Task: estimate the LDA result for a (110) film of ScPt2In (about 9 Å thick, with Al for the outermost In).
Answer: work function 4.40 eV

Q: What does HSE06+D3(BJ) give for MoW2ZrS6Te2 (space group Imm2, No. 44) (remark: doubtful: it includes the strain energy of another functional's geometry)?
A: The energy of mixing from W3ZrS6Te2 and Mo3ZrS6Te2 in the Imm2 structure is 13.46 meV/atom.

Task: estimate the r²SCAN result for Pt3Ag2 (110) (space group I4/mmm, No. 139) (3.9 Å thick film).
Answer: surface energy 1.69 J/m²

Q: What does GGA-PBEsol give for TiW2NbO8 (space group Imm2, No. 44)?
A: The bulk modulus is 262 GPa.

Q: What does GGA-PBEsol give for Au3Ag (0001) (space group P63/mmc, No. 194) (4.8 Å thick film)?
A: The surface energy is 0.91 J/m².

Task: estimate the GGA-PBEsol result for Mg3ZrPt2 (110) (space group Pmc21, No. 26) (7.4 Å thick film).
Answer: surface energy 1.49 J/m²

Q: What does SevenNet-l3i5 (machine-learned potential) give for a Be-for-Zn substitution in zinc tin antimonide (ZnSnSb2) (space group I-42d, No. 122) (1/8 substitution)?
A: The substitution energy is 0.53 eV.

Q: What does GGA-PBEsol give for TiNbMo4Ru2 (11-20) (space group R-3m, No. 166) (8.8 Å thick film)?
A: The surface energy is 2.64 J/m².

Task: estimate the r²SCAN result for a neutral vacancy on the Sb sublattice (site 3 of 6) in Sb6Se2Te7 (space group Cm, No. 8) (45 atoms per supercell).
Answer: calculated widest gap near the Fermi level 0.366 eV and calculated gap between filled and empty levels 0.000 eV

Task: estimate the GGA-PBEsol result for AgCu2Al4 (100) (space group I4mm, No. 107) (4.1 Å thick film).
Answer: shortest distance between two atoms 2.362 Å

Q: What does GGA-PBEsol give for W9Tl2Si16 (space group P1, No. 1) (small pair separation)?
A: The calculated gap between filled and empty levels is 0.000 eV.

Q: What does AM05 give for HfTiGe (space group P4/nmm, No. 129)?
A: The density of states within about 0.4 eV of the Fermi level is 0.778 states/eV per atom.

Q: What does rVV10 give for a 2D slab of 1T-tantalum ditelluride (space group P-3m1, No. 164) (2-layer slab)?
A: The density of states within about 0.2 eV of the Fermi level is 0.648 states/eV per atom.

Task: estimate the rev-vdW-DF2 result for D022 niobium trialuminide (100) (space group I4/mmm, No. 139) (7.6 Å thick film) (remark: doubtful: it includes the strain energy of another functional's geometry).
Answer: surface energy 2.22 J/m²

Q: What does vdW-DF2 give for spinel GeCu2O4 (remark: doubtful: the run may have ended in a false, metastable or unconverged electronic or spin state)?
A: The largest spin moment on one atom is 0.001 μB.
In experiments on it, the ordered moment is 0.89 μB (for Cu, 2 K, neutron powder diffraction).

Task: estimate the MEAM (force field) result for CoAl3 (space group P63/mmc, No. 194).
Answer: lowest optical phonon at the zone centre (negative if imaginary) 107.5 cm⁻¹